Calculations on CdSiF$_6$ [R$\bar{3}$] (-2% equibiaxial strain in (10$\bar{1}$0)) with DFT (r2SCAN) yield a lowest q = 0 optical phonon frequency ν$_{opt}$ (minus sign if imaginary) of 128.4 1/cm.
With PET-MAD-S 1.6 (machine-learned potential), we obtain for cesium rubidium potassium selenide (CsRbK$_2$Se$_2$) [P4mm] a modulus of rigidity (Hill average) of 7.31 GPa, an E$_{Hill}$ of 18.90 GPa, a single-crystal elastic constant C11 of 28.21 GPa, a single-crystal elastic constant C12 of 3.61 GPa, a single-crystal elastic constant C13 of 12.01 GPa and a single-crystal elastic constant C33 of 26.36 GPa.
Calculations on chalcopyrite ZnSnP$_2$ ([110] axis strained uniaxially by -1.5%) with PET-OMat-S (machine-learned potential) yield an average volume per atom of 23.0 Å^3/atom.
With r²SCAN+SOC, we obtain for C49 ZrSi$_2$ a D(E) averaged from about 0.2 eV below to about 0.2 eV above E$_F$ of 0.234 states/eV per atom.
With SevenNet-l3i5 (machine-learned potential), we obtain for the W-Mo-Ru compound WMo$_2$Ru$_2$ [Fmm2] an average volume per atom of 15.1 Å^3/atom.
Calculations on AlGaS2Te [Cc] with hybrid DFT (HSE06) yield an average electron effective mass of 0.41 m₀.
With PET-OMat-S (machine-learned potential), we obtain for AgCuHgSiTe$_4$ [I$\bar{4}$] a single-crystal elastic constant C44 of 24.01 GPa, a VRH Poisson's ratio of 0.329, a longitudinal sound velocity v$_l$ (polycrystalline) of 3.221 km/s, a transverse acoustic velocity v$_T$ in polycrystalline form of 1.625 km/s and an elastic-constant Debye temperature T$_D$ of 173.5 K.
With PET-OMAD-S (machine-learned potential), we obtain for platinum palladium germanide (PtPdGe$_4$) [P4/mmm] a single-crystal elastic constant C44 of 5.24 GPa, a VRH Poisson's ratio of 0.471, a longitudinal sound velocity v$_l$ (polycrystalline) of 3.703 km/s, a transverse acoustic velocity v$_T$ in polycrystalline form of 0.868 km/s and an elastic-constant Debye temperature T$_D$ of 112.9 K.
With MACE-MPA-0+D3(BJ) (machine-learned potential), we obtain for cesium lead bromide (CsPbBr$_3$) [R$\bar{3}$c] (+1.5% equibiaxial strain in (0001)) an average volume per atom of 41.2 Å^3/atom. Experiment gives unstrained CsPbBr3 (Pnma) a volume of 39.83 Å³/atom (diffraction).
With DFT (PBEsol), we obtain for SO$_2$ [Ama2] a density ρ of 2.340 g cm⁻³, an average nearest-neighbor distance of 1.527 Å, a unit-cell parameter a of 4.824 Å, a lattice parameter b of 7.794 Å, a lattice constant c of 4.837 Å and a ⟨d⟩ from the S site to its 3 NNs of 1.603 Å. When SO2 (phase not stated) is measured, the density is 1.928 g/cm³ (82 K).
Calculations on CdZn$_5$SSe$_5$ [Cm] with Stillinger-Weber (force field) yield an average volume per atom of 23.1 Å^3/atom.
Calculations on the Sr-Au compound Sr$_2$Au [Cmce] with AM05 (remark: doubtful: it relaxed to a cell whose proportions differ from the given one's by over 8%) yield a lowest q = 0 optical phonon frequency ν$_{opt}$ (minus sign if imaginary) of 20.20 1/cm.
With PET-OMat-S (machine-learned potential), we obtain for SnGeSi$_4$ [P3m1] an enthalpy of formation of 0.11 eV atom⁻¹.
With DFT (r2SCAN), we obtain for the Sc-Hf-Cu compound Sc$_2$HfCu [P4/mmm] ([001] axis strained uniaxially by -0.5%) (remark: without LO-TO splitting) a highest phonon wavenumber at q = 0 (without LO–TO splitting) of 192 1/cm.
With PBEsol+SOC, we obtain for chromium bismuth oxide (CrBiO$_4$) [C2/c] a largest on-site spin moment of 0.870 μB and a highest atom-resolved orbital moment m$_L$ in absolute value of 0.016 μB.
Calculations on In$_5$AlAs$_2$Sb$_4$ [P3m1] with DFT (r2SCAN) yield a lowest q = 0 optical phonon frequency ν$_{opt}$ (minus sign if imaginary) of 24.79 1/cm.